Calculated properties

Tl2Sn2S3 [C2/c], Ge_Sn, 1 in every 8 substituted by DFT (PBEsol) => theoretical widest gap in the density of states around E_F 0.457 eV, theoretical energy of the lowest unoccupied state relative to the highest occupied state 0.457 eV
CdHg2Zn5S8 [P3m1], Cl substituting for S (site 5 of 8), 1 in 24 by r2SCAN meta-GGA => theoretical widest gap in the density of states around E_F 0.661 eV, theoretical energy of the lowest unoccupied state relative to the highest occupied state 0.000 eV
Ga4Al3Sb7 [P1] by HSE06 hybrid DFT => theoretical widest gap in the density of states around E_F 1.348 eV, theoretical energy of the lowest unoccupied state relative to the highest occupied state 1.348 eV
In3Ga3AlSb7 [Cm], Cd_In (site 2 of 3), 1 in every 9 substituted by HSE06 hybrid DFT => theoretical widest gap in the density of states around E_F 0.533 eV, theoretical energy of the lowest unoccupied state relative to the highest occupied state 0.000 eV
Ga3Al5As4Sb4 [P1] by HSE06 hybrid DFT => theoretical widest gap in the density of states around E_F 0.505 eV, theoretical energy of the lowest unoccupied state relative to the highest occupied state 0.505 eV
Cs2TeI6 [Fm-3m] by HSE06 hybrid DFT => theoretical widest gap in the density of states around E_F 2.031 eV, theoretical energy of the lowest unoccupied state relative to the highest occupied state 2.031 eV; vs measured: optical gap 1.59 eV (UV-vis reflectance)
Cs3CoH6 [Fm-3m], neutral V_Cs (6-fold site), 30 atoms/cell by DSH (remark: doubtful) => theoretical widest gap in the density of states around E_F 3.737 eV
AgNCO [R-3] by SCAN+rVV10 => theoretical widest gap in the density of states around E_F 3.170 eV, theoretical energy of the lowest unoccupied state relative to the highest occupied state 3.170 eV